Relaxed structures from a DFT study of Cu on Sb's site in Sb2Se3 (Pnma)

They can include metastable forms and reference structures, such as a clean host or a free molecule. Learned potentials proposed many of the starting structures, and made any amorphous part.

A periodic cell (CuSb23Se36, charge +2), relaxed in HSE06:
60
Lattice="0 0 -11.609 0 -11.9659 0 -12.0115 0 0" pbc="T T T"
Sb -4.29 -4.819 -11.25
Sb -4.364 -0.819 -11.163
Se -10.493 -9.059 -11.124
Sb -4.368 -8.823 -11.127
Se -10.54 -1.099 -11.082
Se -10.497 -5.061 -11.044
Cu -7.938 -10.866 -10.33
Se -6.715 -4.886 -10.186
Se -6.692 -8.793 -9.987
Se -6.649 -0.944 -9.965
Sb -11.632 -11.031 -9.713
Sb -11.609 -7.085 -9.713
Sb -11.651 -3.052 -9.668
Se -3.563 -6.878 -9.382
Se -3.574 -2.974 -9.398
Se -3.526 -10.836 -9.347
Se -9.472 -11.019 -8.227
Se -9.49 -7.042 -8.117
Se -9.512 -3.061 -8.111
Sb -5.706 -10.924 -7.925
Sb -5.683 -6.811 -7.841
Sb -5.643 -2.93 -7.734
Se -0.603 -9.039 -7.398
Se -0.602 -5.041 -7.361
Se -0.598 -1.021 -7.395
Se -4.494 -8.829 -6.501
Se -4.523 -0.915 -6.458
Se -4.502 -4.898 -6.379
Sb -10.278 -9.015 -6.346
Sb -10.265 -5.064 -6.326
Sb -10.287 -1.132 -6.311
Sb -1.675 -7.014 -5.458
Sb -1.699 -3.057 -5.476
Sb -1.68 -11.019 -5.428
Se -7.527 -10.858 -5.156
Se -7.57 -2.917 -5.088
Se -7.612 -7.001 -4.946
Se -11.361 -11.019 -4.373
Se -11.327 -7.052 -4.428
Se -11.333 -3.017 -4.449
Sb -6.003 -8.919 -4.276
Sb -6.242 -0.918 -4.011
Se -2.498 -8.994 -3.687
Se -2.446 -5.014 -3.689
Sb -6.379 -4.932 -3.728
Se -2.511 -1.048 -3.691
Se -8.471 -0.834 -2.346
Se -8.531 -4.801 -2.171
Sb -0.438 -8.995 -2.029
Sb -0.401 -5.002 -2.002
Sb -0.452 -1.001 -2.044
Se -5.474 -10.9 -1.454
Se -5.459 -6.924 -1.475
Se -5.384 -2.844 -1.448
Se -7.802 -10.804 -1.188
Se -1.635 -10.972 -0.727
Se -1.588 -6.965 -0.69
Se -1.591 -3.023 -0.692
Sb -7.784 -2.766 -0.467
Sb -7.72 -6.657 -0.284

A periodic cell (CuSb23Se36, charge +1, net moment 1 μB), relaxed in DD-RSH-CAM with forces of up to 0.10 eV/Å left:
60
Lattice="0 0 -11.609 0 -11.9659 0 -12.0115 0 0" pbc="T T T"
Sb -4.301 -4.901 -11.264
Sb -4.147 -8.85 -11.109
Se -10.434 -8.987 -11.02
Se -10.482 -4.986 -10.997
Se -10.51 -1.014 -10.99
Sb -4.382 -0.956 -11.022
Se -6.625 -5 -10.061
Se -6.807 -0.946 -10.125
Se -6.512 -8.932 -9.985
Sb -11.63 -10.963 -9.656
Sb -11.608 -7.006 -9.661
Sb -11.667 -3.003 -9.636
Se -3.588 -2.847 -9.365
Se -3.514 -10.978 -9.31
Se -3.415 -6.908 -9.331
Se -9.528 -10.959 -8.043
Se -9.506 -6.967 -8.045
Sb -5.679 -6.865 -8.011
Se -9.536 -2.976 -8.044
Sb -5.701 -11.023 -7.82
Sb -5.695 -2.949 -7.643
Se -0.655 -8.943 -7.312
Se -0.648 -4.961 -7.296
Se -0.643 -0.966 -7.3
Se -4.499 -8.966 -6.532
Se -4.469 -4.895 -6.475
Se -4.54 -0.935 -6.352
Sb -10.31 -8.97 -6.262
Sb -10.3 -4.962 -6.258
Sb -10.299 -0.997 -6.262
Sb -1.73 -10.943 -5.385
Sb -1.731 -6.941 -5.407
Sb -1.747 -2.967 -5.396
Se -7.582 -10.982 -5.166
Se -7.621 -7.045 -5.136
Se -7.544 -3.019 -5.147
Se -11.383 -10.949 -4.337
Sb -6.08 -8.986 -4.339
Se -11.401 -6.949 -4.345
Se -11.396 -2.97 -4.34
Sb -6.422 -5.038 -3.784
Sb -6.444 -1.007 -3.777
Se -2.506 -8.931 -3.615
Se -2.527 -4.951 -3.606
Se -2.522 -0.957 -3.599
Se -8.554 -5.129 -2.251
Se -8.61 -1.078 -2.185
Sb -0.411 -8.918 -2.007
Sb -0.41 -4.914 -2.024
Sb -0.41 -0.937 -2.008
Se -7.724 -9.558 -1.723
Se -5.576 -10.607 -1.584
Se -5.442 -3.043 -1.482
Se -5.286 -6.939 -1.352
Se -1.574 -10.894 -0.655
Se -1.547 -6.917 -0.642
Sb -7.899 -3.143 -0.614
Se -1.567 -2.927 -0.642
Cu -7.6 -11.599 -0.387
Sb -7.578 -7.168 -0.158

A periodic cell (CuSb23Se36, charge -1, net moment 1 μB), relaxed in DD-RSH-CAM:
60
Lattice="0 0 -11.609 0 -11.9659 0 -12.0115 0 0" pbc="T T T"
Sb -4.312 -0.866 -11.378
Sb -4.251 -8.977 -11.291
Sb -4.248 -4.893 -11.062
Se -10.463 -9.003 -10.935
Se -10.497 -5.028 -10.935
Se -10.493 -1.072 -10.927
Se -6.741 -0.741 -10.468
Se -6.553 -8.954 -10.099
Se -6.623 -4.963 -10.058
Sb -11.647 -11.012 -9.613
Sb -11.666 -7.027 -9.621
Sb -11.697 -3.036 -9.607
Se -3.482 -10.992 -9.456
Se -3.418 -6.893 -9.353
Se -3.537 -2.889 -9.377
Se -9.529 -10.987 -8.004
Se -9.539 -6.998 -8.01
Sb -5.609 -6.98 -7.952
Se -9.561 -3.011 -8.016
Sb -5.57 -10.939 -7.81
Sb -5.616 -2.967 -7.749
Se -0.653 -8.985 -7.256
Se -0.655 -0.991 -7.262
Se -0.65 -4.99 -7.247
Se -4.479 -8.967 -6.463
Se -4.558 -4.912 -6.399
Se -4.479 -0.951 -6.38
Sb -10.288 -8.996 -6.227
Sb -10.291 -5.008 -6.218
Sb -10.297 -1.026 -6.228
Sb -1.754 -10.956 -5.351
Sb -1.753 -6.977 -5.373
Sb -1.764 -2.989 -5.361
Se -7.572 -10.992 -5.169
Se -7.619 -7.077 -5.118
Se -7.604 -3.012 -5.15
Se -11.395 -10.978 -4.303
Se -11.401 -6.978 -4.33
Se -11.403 -3.003 -4.315
Sb -6.499 -5.051 -3.767
Sb -6.495 -1.041 -3.789
Sb -6.446 -9.022 -3.749
Se -2.477 -8.954 -3.558
Se -2.507 -4.982 -3.566
Se -2.484 -0.995 -3.55
Se -8.585 -5.042 -2.176
Se -8.6 -0.951 -2.158
Se -8.429 -9.209 -1.998
Sb -0.325 -8.934 -2.004
Sb -0.371 -4.957 -1.991
Sb -0.328 -0.982 -2.014
Se -5.064 -10.862 -1.579
Se -5.388 -6.975 -1.482
Se -5.435 -3.002 -1.529
Cu -7.39 -11.158 -0.774
Se -1.428 -10.932 -0.62
Se -1.517 -6.955 -0.636
Se -1.523 -2.961 -0.638
Sb -7.788 -2.929 -0.461
Sb -7.712 -7.1 -0.366

A periodic cell (CuSb23Se36, charge -2), relaxed in DD-RSH-CAM:
60
Lattice="0 0 -11.609 0 -11.9659 0 -12.0115 0 0" pbc="T T T"
Sb -4.34 -9.027 -11.329
Sb -4.326 -0.882 -11.339
Sb -4.172 -4.943 -10.988
Se -10.473 -9.007 -10.931
Se -10.496 -5.045 -10.932
Se -10.49 -1.089 -10.922
Se -6.602 -0.937 -10.158
Se -6.583 -8.953 -10.086
Se -6.554 -4.961 -10.025
Sb -11.649 -11.024 -9.618
Sb -11.68 -7.041 -9.614
Sb -11.694 -3.051 -9.603
Se -3.443 -10.956 -9.453
Se -3.363 -6.921 -9.328
Se -3.399 -2.966 -9.325
Se -9.529 -10.999 -8.009
Se -9.549 -7.012 -8.013
Se -9.557 -3.03 -8.014
Sb -5.542 -10.922 -7.873
Sb -5.542 -6.964 -7.882
Sb -5.559 -2.939 -7.831
Se -0.652 -9.001 -7.257
Se -0.651 -1.004 -7.266
Se -0.649 -5.004 -7.241
Se -4.467 -8.969 -6.422
Se -4.518 -4.925 -6.357
Se -4.477 -0.928 -6.406
Sb -10.286 -9.024 -6.224
Sb -10.288 -5.034 -6.209
Sb -10.291 -1.04 -6.225
Sb -1.767 -6.982 -5.37
Sb -1.77 -3.002 -5.377
Sb -1.769 -10.972 -5.349
Se -7.574 -6.989 -5.203
Se -7.587 -2.998 -5.176
Se -7.646 -10.978 -5.147
Se -11.395 -10.989 -4.313
Se -11.402 -7.001 -4.324
Se -11.401 -3.01 -4.327
Sb -6.558 -8.966 -3.75
Sb -6.476 -5.003 -3.787
Sb -6.562 -1.023 -3.74
Se -2.477 -8.97 -3.554
Se -2.482 -4.989 -3.564
Se -2.478 -1.011 -3.554
Se -8.555 -4.98 -2.157
Se -8.628 -8.944 -2.137
Se -8.632 -0.999 -2.121
Sb -0.315 -8.946 -2.007
Sb -0.337 -4.971 -1.992
Sb -0.319 -0.996 -2.012
Se -5.122 -10.927 -1.517
Se -5.406 -6.98 -1.513
Se -5.41 -2.956 -1.504
Cu -7.538 -10.957 -1.218
Se -1.428 -10.951 -0.626
Se -1.502 -6.96 -0.649
Se -1.509 -2.978 -0.646
Sb -7.743 -7.034 -0.425
Sb -7.72 -2.858 -0.364

A periodic cell (CuSb23Se36, charge -4), relaxed in DD-RSH-CAM:
60
Lattice="0 0 -11.609 0 -11.9659 0 -12.0115 0 0" pbc="T T T"
Sb -4.401 -8.989 -11.338
Sb -4.299 -0.875 -11.246
Se -10.48 -5.082 -11.092
Se -10.361 -1.006 -11.081
Se -10.462 -8.929 -11.031
Sb -4.209 -4.958 -10.953
Sb -0.226 -2.487 -10.076
Se -6.617 -0.957 -10.127
Sb -0.235 -11.465 -10.022
Se -6.609 -8.957 -10.013
Se -6.592 -4.969 -9.962
Sb -11.696 -6.995 -9.912
Se -3.484 -10.974 -9.398
Se -3.366 -6.919 -9.302
Se -3.445 -2.96 -9.29
Se -9.579 -11.01 -8.074
Se -9.536 -6.972 -8.086
Se -9.602 -2.977 -8.072
Sb -5.551 -6.968 -7.864
Sb -5.596 -10.923 -7.779
Sb -5.619 -2.961 -7.743
Se -0.672 -8.967 -7.176
Se -0.673 -4.964 -7.143
Se -0.64 -0.99 -7.065
Sb -10.227 -9.044 -6.399
Se -4.43 -8.975 -6.421
Sb -10.229 -4.966 -6.382
Se -4.488 -4.923 -6.35
Sb -10.144 -1.013 -6.362
Se -4.464 -0.943 -6.37
Sb -1.707 -10.9 -5.345
Sb -1.724 -3.035 -5.34
Se -7.511 -7.007 -5.16
Sb -1.705 -6.957 -5.238
Se -7.549 -10.995 -5.092
Se -7.509 -3.032 -5.125
Se -11.371 -10.935 -4.203
Se -11.363 -6.965 -4.193
Se -11.394 -2.996 -4.184
Sb -6.466 -8.951 -3.7
Sb -6.397 -5.038 -3.726
Sb -6.451 -1.052 -3.731
Se -2.489 -0.977 -3.533
Se -2.46 -8.946 -3.447
Se -2.477 -4.974 -3.449
Sb -0.202 -0.986 -2.334
Se -8.608 -8.961 -2.16
Se -8.521 -5.005 -2.162
Se -8.57 -1.029 -2.148
Sb -0.211 -8.891 -1.954
Sb -0.216 -5.013 -1.961
Se -5.13 -10.933 -1.471
Se -5.383 -2.978 -1.468
Se -5.453 -7 -1.449
Cu -7.547 -10.971 -1.255
Se -1.497 -10.979 -0.717
Se -1.539 -2.914 -0.75
Se -1.514 -6.952 -0.614
Sb -7.916 -7.063 -0.384
Sb -7.697 -2.863 -0.329

A periodic cell (CuSb23Se36, charge +2), relaxed in r2SCAN+rVV10 with forces of up to 0.13 eV/Å left:
60
Lattice="0 0 -11.609 0 -11.9659 0 -12.0115 0 0" pbc="T T T"
Sb -4.281 -5.106 -11.253
Sb -4.362 -9.127 -11.166
Se -10.502 -8.967 -11.074
Se -10.487 -4.98 -11.056
Sb -4.345 -1.111 -11.136
Se -10.444 -0.949 -11.121
Cu -8.006 -11.079 -10.357
Se -6.732 -5.072 -10.156
Se -6.702 -9.053 -9.983
Se -6.708 -1.131 -9.993
Sb -11.682 -10.954 -9.712
Sb -11.67 -6.981 -9.676
Sb -11.631 -2.938 -9.733
Se -3.555 -6.983 -9.39
Se -3.546 -3.063 -9.366
Se -3.503 -11.083 -9.326
Se -9.452 -10.954 -8.262
Se -9.487 -6.942 -8.128
Se -9.478 -2.957 -8.14
Sb -5.716 -10.993 -7.918
Sb -5.708 -3.119 -7.837
Sb -5.655 -7.013 -7.727
Se -0.621 -8.96 -7.409
Se -0.615 -4.928 -7.37
Se -0.632 -0.934 -7.4
Se -4.494 -9.017 -6.458
Se -4.474 -1.085 -6.496
Se -4.496 -5.027 -6.368
Sb -10.275 -0.986 -6.354
Sb -10.277 -8.883 -6.323
Sb -10.251 -4.94 -6.329
Sb -1.719 -6.898 -5.455
Sb -1.712 -10.893 -5.404
Sb -1.698 -2.935 -5.435
Se -7.569 -11.157 -5.155
Se -7.574 -7.115 -5.12
Se -7.601 -3.046 -5.015
Se -11.363 -10.923 -4.361
Se -11.324 -6.96 -4.435
Se -11.318 -2.939 -4.404
Sb -6.026 -1.107 -4.247
Sb -6.23 -9.116 -4.04
Sb -6.347 -5.083 -3.764
Se -2.526 -8.894 -3.64
Se -2.461 -4.942 -3.646
Se -2.52 -0.951 -3.642
Se -8.494 -9.156 -2.356
Se -8.557 -5.175 -2.227
Sb -0.405 -8.91 -2.01
Sb -0.355 -4.909 -1.987
Sb -0.398 -0.908 -2.015
Se -5.453 -11.036 -1.456
Se -5.37 -7.112 -1.453
Se -5.427 -3.032 -1.5
Se -7.81 -11.175 -1.173
Se -1.638 -10.883 -0.701
Se -1.584 -6.872 -0.662
Se -1.58 -2.922 -0.681
Sb -7.794 -7.205 -0.481
Sb -7.712 -3.314 -0.327

A periodic cell (CuSb23Se36, charge +2), relaxed in DD-RSH-CAM:
60
Lattice="0 0 -11.609 0 -11.9659 0 -12.0115 0 0" pbc="T T T"
Sb -4.276 -4.818 -11.256
Sb -4.351 -0.829 -11.162
Se -10.482 -9.078 -11.117
Sb -4.351 -8.824 -11.132
Se -10.535 -1.085 -11.075
Se -10.488 -5.065 -11.042
Cu -8.03 -10.868 -10.364
Se -6.714 -4.883 -10.194
Se -6.678 -8.796 -9.987
Se -6.645 -0.935 -9.966
Sb -11.662 -11.033 -9.701
Sb -11.605 -7.088 -9.703
Sb -11.653 -3.052 -9.66
Se -3.546 -6.876 -9.382
Se -3.553 -2.975 -9.394
Se -3.509 -10.837 -9.346
Se -9.504 -11.021 -8.186
Se -9.482 -7.044 -8.105
Se -9.505 -3.055 -8.104
Sb -5.706 -10.923 -7.935
Sb -5.689 -6.814 -7.858
Sb -5.65 -2.933 -7.747
Se -0.612 -9.029 -7.385
Se -0.604 -5.039 -7.362
Se -0.609 -1.026 -7.384
Se -4.492 -8.827 -6.501
Se -4.515 -0.917 -6.465
Se -4.504 -4.897 -6.376
Sb -10.282 -9.015 -6.319
Sb -10.263 -5.059 -6.316
Sb -10.287 -1.123 -6.296
Sb -1.715 -3.057 -5.464
Sb -1.692 -11.013 -5.43
Sb -1.692 -7.006 -5.449
Se -7.522 -10.873 -5.187
Se -7.568 -2.927 -5.108
Se -7.618 -7.009 -4.954
Se -11.364 -11.018 -4.367
Se -11.338 -7.04 -4.41
Se -11.344 -3.024 -4.43
Sb -6.008 -8.932 -4.271
Sb -6.225 -0.93 -4.036
Se -2.506 -8.991 -3.676
Se -2.464 -5.013 -3.668
Sb -6.369 -4.942 -3.742
Se -2.518 -1.043 -3.681
Se -8.473 -0.835 -2.376
Se -8.527 -4.801 -2.17
Sb -0.43 -8.989 -2.022
Sb -0.393 -4.997 -1.998
Sb -0.444 -0.996 -2.038
Se -5.446 -10.902 -1.476
Se -5.451 -6.92 -1.479
Se -5.372 -2.844 -1.458
Se -7.777 -10.797 -1.269
Se -1.641 -10.967 -0.719
Se -1.582 -6.963 -0.673
Se -1.586 -3.014 -0.676
Sb -7.779 -2.759 -0.475
Sb -7.722 -6.671 -0.283
